Calculated properties

CoNi3Ge2Si2 (Pm) by DFT (r2SCAN) -> atomic volume 12.5 Å^3/atom
trigonal ordered Mg2Ge0.5Si0.5O4 (P3m1) by rigid-ion Morse (force field) -> atomic volume 11.1 Å^3/atom
monoclinic ordered Ga0.5Al0.5N (P2/m) by PBE+D3(BJ) (remark: doubtful: it includes the strain energy of another functional's geometry) -> E_f -0.71 eV/atom
wurtzite gallium(III) nitride (P6_3mc), -3% biaxial strain in the (11-20) plane by MACE-MPA-0+D3(BJ) (machine-learned potential) (remark: without LO-TO splitting) -> top zone-centre optical mode 712 cm^-1; vs observed: unstrained GaN (P63mc): highest zone-centre phonon = 692 cm⁻¹ (300 K, inelastic x-ray scattering)
trigonal PbSi2CGe2 (P3m1) by TPSS (remark: doubtful: it includes the strain energy of another functional's geometry) -> E_f 0.54 eV/atom
orthorhombic ordered Ca0.5Sr0.5ZrO3 (Pmm2) by r²SCAN+rVV10 -> calculated minimum vertical band gap 4.182 eV
tetragonal ordered Mg0.5Zn0.5O (P4/mmm) by SevenNet-l3i5 (machine-learned potential) -> relative energy vs. C2/m ordering 2.761 meV per atom
RbNa2Ni3F9 (P63/mmc) by PBE+U -> atomic volume 13.6 Å^3/atom